Simulation summary

* antiperovskite Ca3SnO in Pm-3m, +2.25% uniaxial strain along [001], other dimensions held: LDA (remark: without LO-TO splitting) highest phonon wavenumber at q = 0 (without LO–TO splitting) 325 cm^-1
* HgZnSe2 in No. 156: r²SCAN (remark: without LO-TO splitting) highest phonon wavenumber at q = 0 (without LO–TO splitting) 208 cm^-1
* hawleyite (CdS): rVV10 (remark: without LO-TO splitting) highest phonon wavenumber at q = 0 (without LO–TO splitting) 221 cm^-1; vs experimental value: CdS (F-43m): highest zone-centre phonon 246 cm⁻¹ (film, 4.1 nm, 100 K, in situ resonant Raman)
* Cd5S2SeTe2 in No. 160, -0.75% uniaxial strain along [0001]: GGA-PBEsol (remark: without LO-TO splitting) highest phonon wavenumber at q = 0 (without LO–TO splitting) 277 cm^-1
* wurtzite ZnS in No. 186: revPBE+D3 (remark: without LO-TO splitting) highest phonon wavenumber at q = 0 (without LO–TO splitting) 349 cm^-1; vs experimental value: ZnS (F-43m): highest zone-centre phonon 277 cm⁻¹ (Raman scattering at room temperature)
* cubic BaSnO3, +1% uniaxial strain along [111]: rigid-ion Morse (force field) (remark: without LO-TO splitting) highest phonon wavenumber at q = 0 (without LO–TO splitting) 666 cm^-1; vs experimental value: BaSnO3 (cubic perovskite, Pm-3m): highest zone-centre phonon 723 cm⁻¹ (single crystal, LO3 mode, flux-grown, far-IR spectroscopy)
* Na3As in P63/mmc: r²SCAN (remark: without LO-TO splitting) highest phonon wavenumber at q = 0 (without LO–TO splitting) 217 cm^-1
* HgS in No. 216, on the lattice of HgSe: PET-MAD-S 1.6 (machine-learned potential) (remark: without LO-TO splitting) highest phonon wavenumber at q = 0 (without LO–TO splitting) 87 cm^-1; vs experimental value: HgS (F-43m): highest zone-centre phonon 177 cm⁻¹ (film, optical spectra)